DFT (LDA) gives HgIn4P4Se (R3m) (on the lattice of HgIn4P4S) a theoretical E_g (direct) of 0.173 eV.
DFT (LDA) gives InAlS2 (Ima2) a theoretical E_g (direct) of 1.560 eV.
GW (G₀W₀@r²SCAN) gives baddeleyite-type TiO2 (P21/c) a theoretical E_g (direct) of 3.857 eV. In experiments on TiO2 (anatase, I41/amd), the smallest direct gap is 3.98 eV (experiment quoted from earlier work).
HSE06+D3(BJ) predicts that C12H4P2Se2 (P-1) has a theoretical E_g (direct) of 1.267 eV.
HSEsol predicts that ZnLiNaO2 (P3m1) (-3.6% uniaxial strain along [0001]) has a theoretical E_g (direct) of 3.330 eV and a hole effective mass (harmonic mean over directions) of 1.112 m_0.
hybrid DFT (HSE06) gives HfBa2OS3 (Immm) (+1% biaxial strain in the (001) plane) a theoretical E_g (direct) of 2.663 eV, an energy relative to the unstrained structure of 2.712 meV/atom and a mean biaxial stress (tension positive) of 1.913 GPa.
HISS gives C5H5NTe3 (P-1) a theoretical E_g (direct) of 1.211 eV.
hybrid DFT (HSE06) predicts that TiSnBa2O6 (Fm-3m) has a theoretical E_g (direct) of 4.619 eV.
hybrid DFT (HSE06) gives Zn2PbK2S4 (C2/m) a theoretical E_g (direct) of 2.561 eV.
hybrid DFT (HSE06) predicts that Zn3Hg2Se4Te (R3m) has a theoretical E_g (direct) of 0.698 eV.
HISS gives Kr (Im-3m) (at 4 GPa) a theoretical E_g (direct) of 9.610 eV. In experiments on Kr (Fm-3m) at ambient pressure, the band gap is 11.6 eV (exciton series limit in absorption and reflection).
DD-r²SCANH predicts that C7H5IO2 (P21) has a theoretical E_g (direct) of 4.335 eV.
HSE06+D3 gives C3H9ClSi (P21/m) (at 1 GPa) a theoretical E_g (direct) of 7.487 eV.
LAK predicts that CdBa2S3 (Pnma) has a theoretical E_g (direct) of 2.831 eV.
HSE12 predicts that Cd4PbSe5 (Imm2) (-3% uniaxial strain along [001]) has a theoretical E_g (direct) of 2.469 eV.
DSH gives Zn2HgMgS4 (I-42m) a theoretical E_g (direct) of 3.102 eV.